{"formula": "WMoGe2", "sg": "P-3m1", "case": "(10-10) surface, 10.9 Å film", "xc": "DFT (PBEsol)", "average nearest-neighbor distance ⟨d_NN⟩ [Å]": 2.510, "film thickness measured between the outermost atomic centers [Å]": 9.950, "smallest interatomic separation [Å]": 2.465}
{"formula": "YAlGe", "sg": "Cmcm", "case": "(010) surface, 20.6 Å film", "xc": "DFT (PBEsol)", "average nearest-neighbor distance ⟨d_NN⟩ [Å]": 2.790, "film thickness measured between the outermost atomic centers [Å]": 18.97, "smallest interatomic separation [Å]": 2.709}
{"formula": "sinoite (Si2N2O)", "case": "(010) slab, film thickness 8.3 Å", "xc": "DFT (PBEsol)", "E_vac − E_VBM [eV]": 6.59}
{"formula": "WMnAs", "sg": "P4/nmm", "case": "(100) slab, film thickness 9.4 Å", "xc": "DFT (PBE)", "remark": "doubtful", "surface energy per unit area [J/m^2]": 1.72}
{"formula": "zinc-blende GaP", "sg": "F-43m", "case": "V_Ga× defect, supercell size: 32 atoms, chemical potential limit: P-rich", "xc": "DFT-LDA", "E_form [eV]": 3.68}
{"formula": "bcc Fe", "sg": "Im-3m", "xc": "r2SCAN meta-GGA", "a [Å]": 2.865, "experiment": "a = 2.866 Å (bcc, powder XRD)"}
{"formula": "CdHg2ZnS4", "sg": "Cm", "xc": "HSE06@PBE", "theoretical E_g^dir [eV]": 1.216}
{"formula": "cotunnite-type BaBr2", "xc": "DFT (PBEsol)", "atomic volume [Å³/atom]": 33.1, "experiment": "volume 33.90 Å³/atom (diffraction)"}